Simulation summary

Formula & Symmetry & System & Method & Remark & Result & observed \\
\hline
MoWS4 & C2/m & -1% biaxial strain in the (100) plane & PBE+D3(BJ) & - & longest S–X distance (X = first-shell neighbor) 2.399 Å; ε$_⊥$ (normal to the (100) plane) 0.345 % & - \\
AuLiB$_2$Si$_2$ & P$\bar{3}$m1 & - & PBE & - & density ρ 5.769 g/cm3; avg. NN distance r$_{NN}$ 2.246 Å; lattice parameter along the a axis 3.451 Å; lattice parameter c 7.864 Å; avg. NN distance at the Au site (12 neighbors) 2.895 Å & - \\
Cd7ZnSe8 & P3m1 & - & PBEsol & without LO-TO splitting & maximum zone-center phonon frequency (no LO-TO splitting) 220 cm-1 & - \\
Hf$_3$S$_4$Se$_2$ & - & 2D slab, under an in-plane biaxial strain of -0.75% & PBE & doubtful & CBM effective mass 0.39 m₀ & - \\
Mo$_2$WTa$_2$ & C2/m & under biaxial strain of +1.5% in the (001) plane & PBEsol & - & mean atomic volume 16 Å^3/atom & - \\
Sb$_6$C$_5$Se$_5$ & Cm & - & LDA & - & calculated bandgap 0.0 eV & - \\
Sc$_2$O$_3$ & R3m & - & SevenNet-0 (machine-learned potential) & - & mean atomic volume 13 Å^3/atom & Sc2O3 (Ia-3): volume 11.80 Å³/atom (diffraction) \\
w-AlN & - & uniaxial [1$\bar{1}$00] strain of -0.5% & PBEsol & without LO-TO splitting & maximum zone-center phonon frequency (no LO-TO splitting) 717 cm-1 & AlN (F-43m): highest zone-centre phonon 646 cm⁻¹ (film, infrared spectroscopic ellipsometry) \\
WTe$_2$ & - & 2D slab, +1.6% in-plane uniaxial strain perpendicular to the shortest lattice vector, other dimensions fixed & PW91 & - & IP 4.8 eV & - \\
SnMgGe$_2$N$_4$ & Cm & - & LDA & doubtful & hole effective mass (harmonic mean over directions) 0.779 m₀ & - \\
InB$_5$N$_6$ & P3m1 & - & LDA & doubtful: it includes the strain energy of another functional's geometry & formation energy from the elements -0.8 eV per atom & - \\
ZrSSe & - & 2D slab, under an in-plane biaxial strain of +2% & HSE06@PBE & doubtful & IP 6.4 eV & - \\
cubic ZnTe & - & under biaxial strain of +2.4% in the (001) plane & PBE0@PBE & - & calculated lowest direct bandgap 2.661 eV & unstrained ZnTe (F-43m): band gap 2.26 eV (bulk) \\
AlInO$_3$ & I4/mcm & - & MACE-MPA-0 (machine-learned potential) & without LO-TO splitting & maximum zone-center phonon frequency (no LO-TO splitting) 818 cm-1 & - \\
WMoS2Se2 & P-6m2 & +1% biaxial strain in the (0001) plane & PBE+D3(BJ) & doubtful & static dielectric constant κ 13 & - \\
GdAlO3 & R-3c & - & PBEsol & - & mean atomic volume 10 Å^3/atom & GdAlO3 (Pnma): volume 10.38 Å³/atom (295 K, diffraction) \\
Al$_2$AsSb & R3m & - & PBE+D3 & - & formation energy from the elements -0.3 eV per atom & - \\
Bi$_2$S$_3$ & - & 2D slab, under an in-plane biaxial strain of +2.4% & PBE & - & electron affinity 5.6 eV & - \\
Fe$_3$Ge & Pm$\bar{3}$m & - & PBEsol & without LO-TO splitting & maximum zone-center phonon frequency (no LO-TO splitting) 290 cm-1 & - \\
Cu$_2$OSe & P$\bar{6}$m2 & 6 GPa & PBE & - & mean atomic volume 15 Å^3/atom & - \\
TiZrLaKO$_6$ & I$\bar{4}$ & under biaxial strain of +1.5% in the (001) plane & r2SCAN & - & ε$_⊥$ (normal to the (001) plane) -1.012 % & - \\
TiZrPb$_2$O$_6$ & R3m & uniaxial [0001] strain of -3% & AM05 & - & calculated bandgap 2.6 eV & - \\
1T-TiSe$_2$ & - & - & LDA & - & mean atomic volume 20 Å^3/atom & volume 21.60 Å³/atom (diffraction) \\
Co4Nb4Ge7 & I4/mmm & - & PBE & - & largest local spin magnetic moment μ$_{spin}$ 0.000 Bohr magnetons & - \\
Mg4GeSiO8 & P3m1 & -0.8% uniaxial strain along [0001] & r2SCAN & doubtful: the differences between the cells may be largely numerical noise or rounding & CBM effective mass 0.44 m₀ & - \\
SnCdAs$_2$ & Aem2 & - & LDA & - & mean atomic volume 27 Å^3/atom & - \\
orthorhombic tridymite (SiO$_2$) & C222$_1$ & - & HSEsol & - & calculated bandgap 7.4 eV & SiO2 (α-quartz, P3121): band gap 8.9 eV \\
IrPdSi$_2$ & Pmm2 & - & PBEsol & - & density of states within about 0.4 eV of the Fermi energy 0.294 states/eV per atom & - \\
Ni$_2$Pd$_3$Co & C2/m & uniaxial [001] strain of -4.5% & LDA (VWN) & - & density of states within about 0.2 eV of the Fermi energy 1.268 states/eV per atom; electron spin polarization in an energy window around E$_F$ -70.61 %; largest local spin magnetic moment μ$_{spin}$ 1.908 Bohr magnetons & - \\
NbVO$_4$ & Cmmm & - & LDA (VWN) & - & calculated bandgap 0.0 eV & - \\
ZrTa2C3 & C2/m & C2/m order & r2SCAN & doubtful: it includes the strain energy of another functional's geometry & formation energy from the elements -0.9 eV per atom & - \\
TiIn$_2$SrO$_6$ & R32 & at the lattice parameters of SrLa$_2$TiO$_6$ & LAK & - & CBM effective mass 0.49 m₀ & - \\